Simulation summary

With PET-MAD-S 1.6 (machine-learned potential), we obtain for B2 cobalt aluminide a V/N of 11 A^3/atom.
Calculations on orthorhombic AlB₂P₃ [Cmcm, orthorhombic] (at p = 8 GPa) with rev-vdW-DF2 yield a V/N of 13 A^3/atom.
With PET-OMAD-S (machine-learned potential), we obtain for triclinic SnMg₄GeSi₂N₈ [P1, triclinic] a V/N of 12 A^3/atom.
With PET-OMAD-S (machine-learned potential), we obtain for cubic TlCsBr₃ [Pm3̄m, cubic] (+3% [110] uniaxial strain) a V/N of 38 A^3/atom.
With GGA-PBE, we obtain for cubic InZr₂Hf [Fm3̄m, cubic] a V/N of 22 A^3/atom.
When unstrained VO2 (P42/mnm) is measured, the volume is 9.77 Å³/atom (diffraction). With MACE-MPA-0 (machine-learned potential), we obtain for rutile vanadium dioxide [P4₂/mnm, tetragonal] ((001) biaxial strain, ε = -2.4%) (remark: doubtful: it relaxed to a cell whose proportions differ from the given one's by over 8%) a V/N of 10 A^3/atom.
Calculations on tetragonal HfAl₂BaO₆ [P4/mmm, tetragonal] (at p = 1.5 GPa) with r²SCAN yield a V/N of 10 A^3/atom.
With GGA-PBE, we obtain for orthorhombic VTi₂WSi₄ [Pmm2, orthorhombic] ((001) biaxial strain, ε = -1.5%) a V/N of 14 A^3/atom.
With GGA-PBE, we obtain for MgNiB [P6222] a V/N of 11 A^3/atom.
With GGA-PBE, we obtain for Pt2CuIn [P4/mmm] (+1% uniaxial strain along [100]) a V/N of 16 A^3/atom.
Experiment gives unstrained HfO2 (P21/c) a volume of 11.53 Å³/atom (diffraction). With WC, we obtain for tetragonal hafnium oxide (HfO₂) [P4₂/nmc, tetragonal] ((110) biaxial strain, ε = -2%) a V/N of 11 A^3/atom.
Experiment gives ZnY (Pm-3m) a volume of 22.90 Å³/atom (diffraction). Calculations on CsCl-type ZnY with GGA-PBEsol yield a V/N of 22 A^3/atom.
Calculations on rhombohedral AlGa₂InO₆ [R3, rhombohedral] with MACE-MPA-0+D3(BJ) (machine-learned potential) yield a V/N of 10 A^3/atom.
With PET-MAD-S 1.6+D3(BJ) (machine-learned potential), we obtain for monoclinic AlInScN₃ [Cm, monoclinic] ((001) biaxial strain, ε = -2.4%) a V/N of 10 A^3/atom.
Calculations on rhombohedral Ti₄C₃ [R3m, rhombohedral] (+1% [0001] uniaxial strain) with MACE-MPA-0 (machine-learned potential) yield a V/N of 12 A^3/atom.
Calculations on HfTiO4 [I-4m2] with PET-OMat-S (machine-learned potential) yield a V/N of 13 A^3/atom.